Crystal  Symmetry  Theory  Cell volume per atom [Å3/atom]  measured
indium trifluoride  R-3c  PBE  16.4  volume = 15.19 Å³/atom (diffraction)